Computed values

[HSE12s] D03 Mn3Ga (Fm-3m) (remark: not the ground state): theoretical energy band gap = 0.00 eV; vs experiment: Mn3Ga (tetragonal DO22, I4/mmm): band gap 0 eV (a metal, no gap)
[vdW-DF3-opt1] B19 TiPt, +4.5% uniaxial strain along [001]: average volume per atom = 15.6 Å^3/atom; vs experiment: unstrained TiPt (Pm-3m): volume 16.26 Å³/atom (diffraction)
[DFT (r2SCAN)] A15 iron (Pm-3n) (remark: without LO-TO splitting): maximum zone-center phonon frequency (no LO-TO splitting) = 385 cm^-1
[WC] Ta5Cu (C2/m): DOS near EF (about ±0.2 eV) = 0.829 states/eV per atom
[DFT (r2SCAN)] Ca4Zn3HgAs4 (P1): electron effective mass = 0.32 m_e
[DFT-PBEsol] La2Rh2Ag (P2/m), -2.4% biaxial strain in the (001) plane (remark: doubtful: it relaxed to a cell whose proportions differ from the given one's by over 8%): average volume per atom = 22.1 Å^3/atom
[GW (G0W0@HSE06)] SrTe3 (P4/mbm) (remark: doubtful: the cell's symmetry or starting geometry may have kept it from a lower structure): theoretical energy band gap = 1.49 eV
[DFT (r2SCAN)] BaSrSi (Pnma): bulk modulus B = 29 GPa
[DFT (r2SCAN)] Cs2Al2Se3S (Pm): formation energy from the elements = -1.42 eV per atom
[optB88-vdW] CaAg3Zn2 (Cmmm): DOS near EF (about ±0.2 eV) = 0.422 states/eV per atom
[DD-r2SCANH] Li2ThSnSe4 (P2/m), -3% biaxial strain in the (001) plane: theoretical minimum direct band gap = 1.516 eV
[DFT-PBEsol] NaLi2AgI4 (I-42m): formation energy from the elements = -1.10 eV per atom
[hybrid DFT (HSE06)] RuRhGa2 (P4/mmm): DOS near EF (about ±0.2 eV) = 0.209 states/eV per atom, ⟨vF⟩ = 9.811 10⁵ m/s, GH = 110.5 GPa, E_VRH = 285.0 GPa, elastic stiffness constant C11 = 369.8 GPa, elastic stiffness constant C12 = 155.3 GPa
[DFT (r2SCAN)] Li3TaSe2Te2 (Cmm2): static dielectric constant ε0 = 4.5
[r2SCAN+D3(BJ)] SnPt2S2TeSe3 (Cm): ρ = 7.578 g/cc, average nearest-neighbour interatomic distance = 2.494 Å, lattice parameter a = 13.04 Å, unit cell dimension b = 3.759 Å, c-axis length = 8.549 Å, lattice parameter β (conventional cell) = 101.3 degrees
[DFT-PBEsol] NaLiSrSiO4 (I-4), -3% biaxial strain in the (001) plane: lowest optical phonon frequency at Γ (imaginary shown as negative) = 131.2 cm^-1, average high-frequency dielectric constant = 3.017, long-wavelength refractive index n∞ averaged over polarisation directions = 1.737, optical birefringence (extraordinary minus ordinary) = 0.015
[mTASK] PbCd2Te3 (Cc): theoretical minimum direct band gap = 2.698 eV
[DFT-PBEsol] KGaO2 (P63/mmc), on the lattice of KScO2: theoretical energy band gap = 2.31 eV
[DFT-PBEsol] Mg4S2SeTe (Amm2): theoretical minimum direct band gap = 1.583 eV
[DFT (r2SCAN)] Zr2RhAu (P4/mmm): elastic stiffness constant C44 = 52.99 GPa
[SCAN+rVV10] Ag2MgHgF6 (R-3): average volume per atom = 13.2 Å^3/atom
[DFT (r2SCAN)] thortveitite-type yttrium disilicate, +0.75% biaxial strain in the (100) plane: lattice parameter a = 6.851 Å, unit cell dimension b = 9.059 Å, c-axis length = 4.769 Å, ρ = 3.972 g/cc, average nearest-neighbour interatomic distance = 1.744 Å, smallest first-neighbour distance of oxygen = 1.625 Å; vs experiment: Y2Si2O7 (C2/m): a = 6.875, b = 8.97, c = 4.721 Å (powder diffraction, on the paper's own axes); unstrained Y2Si2O7 (keiviite, monoclinic, thortveitite group, C2/m): density 4.05 g/cm³
[hybrid DFT (HSE06)] zinc aluminate spinel (Fd-3m), -2.25% uniaxial strain along [110], other dimensions held: average nearest-neighbour interatomic distance = 1.900 Å, smallest first-neighbour distance of aluminum = 1.891 Å, longest center-to-vertex distance in the Al coordination polyhedron = 1.908 Å
[HSE06+BSE] SnGe3O8 (Immm): index of refraction at 589 nm (excitons included) = 2.021
[HSEsol] Ca4SSe3 (P4/mmm): theoretical minimum direct band gap = 2.991 eV
[r2SCAN+D3(BJ)-ATM] NaLa2TaS6 (P21/c): orientationally averaged effective hole mass (harmonic average) = 0.617 m_e
[DFT-PBEsol] Tl2Te5 (I4/m): elastic stiffness constant C44 = 2.07 GPa
[DFT (r2SCAN)] MgLa2HfO6 (R3) (remark: doubtful): lowest optical phonon frequency at Γ (imaginary shown as negative) = -41.74 cm^-1, average high-frequency dielectric constant = 4.388, long-wavelength refractive index n∞ averaged over polarisation directions = 2.095, optical birefringence (extraordinary minus ordinary) = -0.096
[DFT (r2SCAN)] Rb3KSe2 (P-4m2): orientationally averaged effective hole mass (harmonic average) = 2.660 m_e
[r2SCAN+D3(BJ)] Sc4BSe3 (Cmmm): DOS near EF (about ±0.2 eV) = 0.275 states/eV per atom
[DFT (r2SCAN)] Hf3VP4 (P3m1): ρ = 8.550 g/cc, average nearest-neighbour interatomic distance = 2.541 Å, lattice parameter a = 3.651 Å, c-axis length = 11.95 Å, mean distance between the vanadium site and the 6 closest atoms = 2.489 Å
[hybrid DFT (HSE06)] VMo3N4 (P-3m1): average volume per atom = 9.5 Å^3/atom